Simulation summary

We ran rev-vdW-DF2 on Br₆KPb₂Tl (#146) and found that its elastic Debye temperature θD is 82.75 K. We ran r2SCAN on CsNdS₂ (#194) (at 2 GPa) and found that its calculated band gap Eg is 1.39 eV. We ran rMS-RPBEl on F₆FeNi (#148) (remark: doubtful: it includes the strain energy of another functional's geometry) and found that its formation enthalpy is -1.73 eV/atom. We ran HSE06 on TaNi5 (P-62m) (-4.5% uniaxial strain along [0001]) and found that its average volume per atom is 11.3 Å³ per atom. We ran r2SCAN on Al₃Fe₂Mn (#65) and found that its net magnetic moment μ is 0.00 Bohr magnetons per atom. We ran r2SCAN on IrLaSr (#156) and found that its lowest ω_opt(Γ) (< 0 if imaginary) is 78.73 cm-1, its ρph(300 K) in the ab plane is 44.59 μΩ·cm, its phonon-limited resistivity along the c axis at 300 K is 41.49 μΩ·cm, its electron-phonon coupling constant λ is 0.223 and its electronic mean free path at T = 300 K is 9.194 nm. When Ga₂Zr (#63) is calculated with r2SCAN, the lowest ω_opt(Γ) (< 0 if imaginary) is 71.79 cm-1. When RbCu2VS4 (Ama2) (+4.5% shear strain between [100] and [010]) is calculated with r2SCAN, the calculated band gap Eg is 1.28 eV. In the lab, unstrained RbCu2VS4 (Ama2) shows a band gap of 1.45 eV (optical measurement). We ran PET-MAD-S 1.6 (machine-learned potential) on Ge₄HfNi₄Ti₂Zr (#6) (+2.25% shear, axes [010] and [001]) (remark: without LO-TO splitting) and found that its highest-frequency Γ mode without LO–TO splitting is 293 cm-1. We ran PBEsol on Ag₂S₃SeSiSr (#1) and found that its calculated Eg (direct) is 0.793 eV. When manganese diantimonide (#140) is calculated with LDA, the net magnetic moment μ is 0.98 Bohr magnetons per atom. When AgClF₅SnTl (#1) is calculated with optB88-vdW (remark: doubtful), the orientationally averaged effective hole mass (harmonic average) is 7.034 m_0.